Computed values

HSE06 hybrid DFT predicts that the (11-20) surface of Al2PAs in P3m1 (11.8 Å film) has a calculated minimum direct band gap of 2.316 eV.
In the lab, bulk Y2O3 (Ia-3) shows a band gap of 5.8 eV. GGA-PBEsol predicts that rhombohedral Y2O3 (0001) in R-3c, No. 167 (10.1 Å thick) has a calculated minimum direct band gap of 3.132 eV.
GGA-PBEsol predicts that rhombohedral CuInO2 (11-20) in R3m, No. 160 (3.5 Å thick) has a calculated minimum direct band gap of 1.043 eV.
HSE06@PBE predicts that trigonal K2PtC2 (11-20) in P-3m1, No. 164 (7.8 Å thick) has a calculated minimum direct band gap of 1.159 eV.
Experimentally, bulk Ta2O5 (Amm2) has a band gap of 4.0 eV (powder, diffuse reflectance). GGA-PBE predicts that orthorhombic Ta2O5 (010) in Cmmm, No. 65 (19.4 Å thick) has a calculated minimum direct band gap of 2.152 eV.
Experimentally, bulk SiO2 (P42/mnm) has an optical gap of 8.75 eV (single crystal, 290 K, optical absorption threshold). SCAN predicts that orthorhombic SiO2 (010) in Pna21, No. 33 (14.2 Å thick) has a calculated minimum direct band gap of 4.175 eV.
r2SCAN+D3(BJ) predicts that a sheet of Janus SnSSe in P3m1 (5 layers) has a calculated minimum direct band gap of 0.902 eV.
PBE0@PBE predicts that an ultrathin sheet of trigonal MoSSe in P-3m1, No. 164 (number of layers: 2) has a calculated minimum direct band gap of 2.814 eV.
HSE06 hybrid DFT gives monoclinic BiSb3Se2Te4 in Cm, No. 8 (remark: doubtful: the gap is so narrow that the bands may be crossed or inverted) a calculated minimum direct band gap of 0.058 eV.
As measured, bulk RbGeCl3 (P21/m) has an optical gap of 3.9 eV (powder, UV-visible absorption edge). HSE06@PBE gives monoclinic RbGeCl3 (100) in P21/m, No. 11 (16.4 Å thick) a calculated minimum direct band gap of 4.715 eV.
In the lab, bulk TiO2 (anatase, I41/amd) shows a smallest direct gap of 3.5 eV. HSE06 hybrid DFT gives the (001) surface of TiO2-II in Pbcn (12.2 Å film) a calculated minimum direct band gap of 3.941 eV.
Experiment gives bulk Bi2Te3 (R-3m) a smallest direct gap of 0.18 eV. vdW-DF-C09 predicts that an ultrathin sheet of rhombohedral Bi2Te3 in R-3m, No. 166 (number of layers: 2) has a calculated minimum direct band gap of 0.604 eV.
HSE06@PBE predicts that tetragonal BaCdPF (100) in P4/nmm, No. 129 (8.6 Å thick) has a calculated minimum direct band gap of 1.818 eV.
PBE+D4 predicts that Ca2NBr in R-3m has a calculated minimum direct band gap of 2.384 eV.
AM05 predicts that rhombohedral In5P4As (11-20) in R3m, No. 160 (4.2 Å thick) has a calculated minimum direct band gap of 2.055 eV.
GGA-PBEsol gives the (11-20) surface of SnSi2Ge3 in P3m1 (6.1 Å film, hydrogen-capped) a calculated minimum direct band gap of 1.400 eV.
In experiments on bulk GeO2 (rutile, P42/mnm), the band gap is 4.68 eV (10 K, optical absorption). HSE06@PBE predicts that the (001) surface of GeO2 in Pa-3 (7.1 Å film) has a calculated minimum direct band gap of 3.084 eV.
HSE06@PBE predicts that a (100) slab of insoluble anhydrite (CaSO4) (10.5 Å thick) has a calculated minimum direct band gap of 7.585 eV.
In experiments on bulk Sb2S3 (Pnma), the smallest direct gap is 1.72 eV (single crystal, optical absorption). DFT-LDA predicts that a sheet of Sb2S3 in R-3m (1 layer) has a calculated minimum direct band gap of 0.970 eV.
HSE06@PBE gives ZnGeO3 ilmenite a calculated minimum direct band gap of 4.474 eV.
In experiments on bulk ScN (rock-salt, Fm-3m), the smallest direct gap is 2.1 eV. HSE03 predicts that rock salt ScN (001) in Fm-3m, No. 225 (11.3 Å thick) has a calculated minimum direct band gap of 0.841 eV.
HSE06@PBE predicts that monoclinic CdGeI4 in Pm, No. 6 has a calculated minimum direct band gap of 2.951 eV.
LDA (VWN) predicts that monoclinic LiBiCl4 in C2/m, No. 12 has a calculated minimum direct band gap of 2.831 eV.
DFT-LDA predicts that monoclinic TiSnPtSe6 in Cm, No. 8 (remark: doubtful: the gap is so narrow that the bands may be crossed or inverted) has a calculated minimum direct band gap of 0.142 eV.